Simulation summary

Compound & Space group & System & Functional & Remark & Mean atomic volume [A^3/atom] & experiment \\
\hline
CoPd2PtTe6 & R-3 & - & PBEsol & - & 22 & - \\
MgNa2SiSe4 & I-42m & - & r²SCAN & - & 27 & - \\
Zr3Pt2NiGe3 & P3m1 & -0.5% biaxial strain in the (11-20) plane & PBEsol & - & 18 & - \\
Sc5Ag4Si & P4/mmm & - & OFR2 & - & 19 & - \\
RbCuMnTe2 & I-4m2 & - & HSE06 & - & 30 & - \\
HfIrCu & Cmcm & - & r²SCAN & - & 16 & - \\
NiAgPd2In2 & P3m1 & - & HSE06 & - & 16 & - \\
ZrSiC2 & P3m1 & -1.5% biaxial strain in the (0001) plane & r²SCAN & - & 13 & - \\
RhPdP & P4/nmm & - & SevenNet-l3i5 (machine-learned potential) & - & 15 & - \\
AgCu3 & C2/m & +1.2% biaxial strain in the (001) plane & r²SCAN & - & 13 & - \\
CO2 & P42/mnm & at 2 GPa & PBEsol+D3 & - & 12 & CO2 (Pa-3) at ambient pressure: volume 14.82 Å³/atom (150 K, diffraction) \\
Zr2Hf2S7Se & Cm & at 8 GPa & PET-OMat-S+D3(BJ) (machine-learned potential) & - & 20 & - \\
BaSrIn4O8 & Pm & at 8 GPa & PBEsol & - & 14 & - \\
C6H6N2OS2 & P21 & - & SevenNet-0+D3(BJ) (machine-learned potential) & doubtful: it relaxed to a cell whose proportions differ from the given one's by over 8% & 10 & volume 11.79 Å³/atom (203 K, diffraction) \\
D03 Cu3Al & - & -0.75% biaxial strain in the (110) plane & SCAN+rVV10 & - & 12 & - \\
ordered CdS0.25Se0.75 & Amm2 & - & PBEsol & - & 27 & - \\
La3RuSn & Fmmm & - & r²SCAN & - & 28 & - \\
Ti3VC3 & Cmcm & - & r²SCAN & - & 11 & - \\
Ru2B3 & P63/mmc & +1% biaxial strain in the (11-20) plane & PET-MAD-S 1.6 (machine-learned potential) & - & 10 & unstrained Ru2B3 (P63/mmc): volume 9.36 Å³/atom (diffraction) \\
MgLa3N & Pmmm & - & r²SCAN & - & 28 & - \\
CuAl2-type Cr2B & - & -2% biaxial strain in the (001) plane & HSE06 & - & 9 & unstrained Cr2B (I4/mcm): volume 9.67 Å³/atom (diffraction) \\
Rh3Pd5 & I-4m2 & - & PBEsol & - & 14 & - \\
Cd8S5SeTe2 & P2/m & - & MACE-MPA-0 (machine-learned potential) & - & 23 & - \\
Ag4SiGeS6 & Cm & at 4 GPa & r²SCAN & - & 20 & - \\